Calculated properties

Within BEEF-vdW, ordered Ba0.25Sr0.75S in P4/mmm (remark: doubtful) is found to have a mean electron effective mass of 0.46 electron masses.
Within r2SCAN, the (110) surface plane of CaRb2Br4 in C2/m (8.2 Å film) is found to have a computed smallest direct gap of 4.836 eV.
Within r²SCAN+rVV10, La4AgAl in P4/mmm is found to have a formation energy of -0.19 eV per atom.
Within optB86b-vdW, substitutional tellurium on the antimony site in ZnLaSbS in R-3m (1 in 8) is found to have a computed gap between filled and empty levels of 0.000 eV.
Substitutional iridium on the silicon site in beta-Si3N4 (1 in 18) was studied in HSE06, where its substitution energy equals 7.66 eV.
Substitutional carbon on the silicon site in NiSi in Pmmn (1 in 16) was studied in r2SCAN, where its substitution energy equals 3.56 eV.
Mn2KRbF6 in I-42m was studied in PET-OMat-S+D3(BJ) (machine-learned potential) (remark: not the ground state), where its highest zone-centre vibration of the computed cell equals 490.6 cm⁻¹ and its energy of mixing from KMnF3 and RbMnF3 in the I4/mcm structure equals 2.322 meV/atom.
Within HISS, a two-dimensional (2D) nanosheet of AcFI2 is found to have an ionization potential of 7.76 eV.
Within MACE-MPA-0 (machine-learned potential), AlInB4N6 in P3m1 is found to have a bulk modulus of 237 GPa.
Within r2SCAN, In4PAs3 in Cm is found to have a shortest distance between two atoms of 2.564 Å.
The (10-10) surface plane of Sn3Pd2RuMg3 in P-62m (6.6 Å film) was studied in HSE06 (remark: doubtful: it includes the strain energy of another functional's geometry), where its surface energy equals 1.07 J/m².
Within PBEsol, the (001) surface plane of MnCu4Se4 in I-42m (22.2 Å film) is found to have a work function of 4.36 eV.
Within HSE12, a sheet of ThSe2Cl2 in C2/m (2 layers) is found to have a computed smallest direct gap of 2.796 eV and a hole mass (harmonic mean over directions) of 4.550 m_e.
Within r2SCAN, substitutional bismuth on the lead site (site 3 of 3) in CdPb5S6 in C2/m (1 in 15) is found to have a substitution energy of 1.32 eV.
The (100) surface plane of La2Sb in P4/nmm (9.2 Å film) was studied in HSE06, where its computed band gap equals 0.00 eV. In the lab, bulk La2Sb (I4/mmm) shows a band gap of 0 eV (a metal, no gap).
Bi3Sb5P6Se2 in Cm was studied in OFR2 (remark: doubtful: it includes the strain energy of another functional's geometry), where its energy of mixing from Bi4P3Se and Sb4P3Se in the Pm structure equals -4.115 meV/atom.
The (001) surface of Bi2SO6 in C2/c (3.9 Å film) was studied in HSE06, where its surface energy equals 0.24 J/m².
Within PBEsol, In2AlRh in Pnma is found to have a formation energy of -0.32 eV per atom.
Substitutional cadmium on the indium site (site 2 of 2) in In3Pt12Zr in P4/mmm (1 in 6) was studied in r2SCAN, where its lattice constant a equals 4.018 Å, its lattice constant c equals 16.02 Å, its mean distance from the doped site to its 12 nearest neighbours equals 2.847 Å and its change in volume per atom equals -0.122 %.
Within r2SCAN, a neutral titanium-on-tantalum antisite defect in TiTa2Ba3O9 in P-3m1 (45-atom cell) is found to have a mean outward shift of the defect site's first shell of neighbours of 0.022 Å and a largest shift of a host atom of 0.047 Å.
Substitutional copper on the iridium site in NiIr4 in C2/m (1 in 24) was studied in HSE06, where its density of states within about 0.4 eV of the Fermi level equals 0.821 states/eV per atom.
Within r2SCAN, a film with its surfaces parallel to the (10-11) planes of GaIn2Sr4 (about 14 Å thick (on the ordered crystal's own axes)) is found to have a work function of 2.85 eV.
Within r2SCAN, the (110) surface plane of CdGeN2 in I-42d (6.9 Å film) is found to have an ionization potential of 5.66 eV.
NiCaN in P4_2/mmc was studied in TM, where its density of states within about 0.4 eV of the Fermi level equals 0.483 states/eV per atom.